DFT results

When Ti2ZrSr3O9 (P-3m1, no. 164) (-0.75% isotropic strain within the (11-20) plane) is calculated with PET-OMAD-S (machine-learned potential), the V/N is 12.4 Å3/atom.
We ran PBEsol on TaSbO5 (I4mm, no. 107) (P = 7.5 GPa) and found that its V/N is 17.5 Å3/atom.
We ran PET-OMat-S (machine-learned potential) on ordered Sc0.6In0.4N (R-3m, no. 166) and found that its V/N is 12.1 Å3/atom.
When ordered LiTa0.5Nb0.5O3 (R3, no. 146) is calculated with PET-OMat-S (machine-learned potential), the V/N is 10.9 Å3/atom.
We ran SevenNet-l3i5 (machine-learned potential) on Ta2ScYO8 (P2, no. 3) and found that its V/N is 12.6 Å3/atom.
When rock-salt GeSe is calculated with r2SCAN, the V/N is 22.2 Å3/atom. Experiment gives GeSe (Pnma) a volume of 22.91 Å³/atom (diffraction).
We ran SevenNet-0+D3(BJ) (machine-learned potential) on SnGeO4 (Pmn21) and found that its V/N is 11.0 Å3/atom.
We ran PET-OMat-S (machine-learned potential) on Sr2Zr2Sb3Cl3 (Amm2) and found that its V/N is 31.1 Å3/atom.
We ran PBE+D3(BJ) on Ga2SiTe (P3m1, no. 156) and found that its V/N is 25.8 Å3/atom.
We ran r²SCAN+D3(BJ) on CuPt-ordered In0.5Ga0.5As (R3m, no. 160) and found that its V/N is 25.3 Å3/atom.
We ran PBEsol on orthorhombic CaTiO3 (Pnma) (+1% biaxial strain in the (001) plane) and found that its V/N is 11.2 Å3/atom. When unstrained CaTiO3 (Pnma) is measured, the volume is 11.17 Å³/atom (diffraction).
When WNbZrC3 (P3m1, no. 156) is calculated with r2SCAN, the V/N is 11.5 Å3/atom.
When H2ZrTeO6 (R-3, no. 148) is calculated with r2SCAN, the V/N is 9.2 Å3/atom.
When TiCsCl3 (P6_3/mmc, no. 194) is calculated with PET-OMat-S (machine-learned potential), the V/N is 28.9 Å3/atom.
We ran r2SCAN on tetragonal NbKO3 (uniaxial [110] strain of -1.5%) and found that its V/N is 12.9 Å3/atom. Experiment gives unstrained NbKO3 (P4mm) a volume of 12.98 Å³/atom (diffraction).
We ran GFN1-xTB (tight binding) on β-Ga2O3 (C2/m, no. 12) and found that its V/N is 11.2 Å3/atom. Measurements on Ga2O3 (C2/m) find a volume of 10.44 Å³/atom (273 K, diffraction).
When ordered Sc0.4In0.4Al0.2N (R3m, no. 160) (+2.4% isotropic strain within the (0001) plane) is calculated with PBEsol, the V/N is 11.6 Å3/atom.
We ran r2SCAN on RbAgIn2Br8 (P-1) (at 4 GPa) and found that its V/N is 27.8 Å3/atom.
We ran MACE-MPA-0 (machine-learned potential) on CoFe3 (Cmmm, no. 65) (uniaxial [100] strain of -0.8%) and found that its V/N is 11.7 Å3/atom.
When TiFeBiPbO6 (Imm2, no. 44) is calculated with r2SCAN, the V/N is 13.3 Å3/atom.
We ran PET-OMAD-S (machine-learned potential) on bcc K and found that its V/N is 70.5 Å3/atom. When it is measured, the volume is 71.77 Å³/atom (66 K, diffraction).
We ran PBE on AlGa2ScO6 (P-6m2, no. 187) and found that its V/N is 10.9 Å3/atom.
When ordered Sn0.3125Ge0.4375Si0.25 (P3m1, no. 156) is calculated with PET-OMAD-S (machine-learned potential), the V/N is 25.4 Å3/atom.
We ran PBE on Zr2SnCGe2 (I-4m2, no. 119) (-4.5% isotropic strain within the (001) plane) and found that its V/N is 23.7 Å3/atom.